| crystal | space group | system | experiment | method | remark | result |
|---|---|---|---|---|---|---|
| MnSn4 | Fmmm | - | - | MVS | - | DOS within ~0.4 eV of EF 0.452 states/eV per atom; maximum site-projected spin moment 3.137 μ_B |
| AlLuO3 | R-3c | - | - | SevenNet-l3i5+D3(BJ) (machine-learned potential) | - | formation energy per atom -3.2 eV/atom |
| Cr4SnS8 | F-43m | noncoplanar tetrahedral spin state | - | DFT-LDA | - | net magnetization 0.0 μB per atom |
| AgFe2GaTe4 | Fmm2 | - | - | HSE | not the ground state; doubtful | computed band gap 0.7 eV |
| ordered Zr0.5Ti0.5Co | Fm-3m | - | - | WC | - | computed band gap 0.0 eV |
| InGa6P3As4 | R3m | - | - | r²SCAN | - | conduction-band effective mass 0.10 m_0 |
| Li2CaPH | Cmcm | - | - | r²SCAN | - | volume 15 Å3/atom |
| ZnIn4P4O | R3m | - | - | SevenNet-0 (machine-learned potential) | - | lowest q = 0 optical phonon frequency ν_opt (minus sign if imaginary) -104.5 1/cm |
| PbGa2Se2Te2 | Cccm | - | - | HSE | - | conduction-band effective mass 0.26 m_0 |
| TaNi2P2 | P-3m1 | - | - | GGA-PBEsol | - | formation energy per atom -0.7 eV/atom |
| Mn3Cu2Mg3 | Immm | - | - | GGA-PBEsol | - | computed band gap 0.0 eV |
| Ru2CoPt4Cu | P4/mmm | - | - | HSE | doubtful: it includes the strain energy of another functional's geometry | formation energy per atom -0.1 eV/atom |
| Rh3Zn2As | P-3m1 | - | - | rSCAN | - | DOS within ~0.2 eV of EF 0.397 states/eV per atom |
| NbTe2 | P-6m2 | -3% uniaxial strain along [1-100], other dimensions held | unstrained NbTe2 (C2/m): band gap = 0 eV (a metal, no gap) | r²SCAN+D3(BJ) | - | computed band gap 0.0 eV |
| Rb2LaSbTe3S | Pm | - | - | PET-OMat-S+D3(BJ) (machine-learned potential) | - | volume 36 Å3/atom |
| BiInSe3 | R3m | - | - | DFT-LDA | - | formation energy per atom -0.5 eV/atom |
| La2AsSe | C2/c | - | - | r²SCAN+SOC | doubtful: it includes the strain energy of another functional's geometry | formation energy per atom -2.1 eV/atom |
| HfNiGe | P4/nmm | - | - | optB88-vdW | - | DOS within ~0.2 eV of EF 0.431 states/eV per atom |
| NbWRu2Co2 | Imm2 | - | - | DFT-LDA | - | DOS within ~0.2 eV of EF 1.549 states/eV per atom; maximum site-projected spin moment 0.001 μ_B |
| Ti3WCu2 | P4/mmm | - | - | PET-MAD-S 1.6 (machine-learned potential) | - | C44 62.08 GPa; polycrystalline Poisson's ratio ν (Hill average) 0.375; vL (polycrystal) 4.664 km/s; speed of sound (shear waves, polycrystal) 2.087 km/s; Debye temperature (elastic) 285.2 K |
| AgGa4AlSe8 | P-42m | - | - | r²SCAN | - | direction-averaged hole mass mh (harmonic mean) 0.885 m_0; Voigt–Reuss–Hill shear modulus 20.29 GPa; E_VRH 52.01 GPa; C11 65.04 GPa; C12 40.93 GPa |
| Sc3RhNi2Ge3 | Amm2 | - | - | GGA-PBEsol | - | volume 15 Å3/atom |
| V2CoIn | Immm | - | - | PET-OMat-S (machine-learned potential) | - | formation energy per atom 0.1 eV/atom |
| dibismuth triselenide | P31c | (10-10)-plane biaxial strain: +1% | unstrained Bi2Se3 (rhombohedral tetradymite, R-3m): band gap = 0.22 eV (10 K, luminescence) | HSE | - | computed lowest direct band-gap energy E_dir 1.394 eV |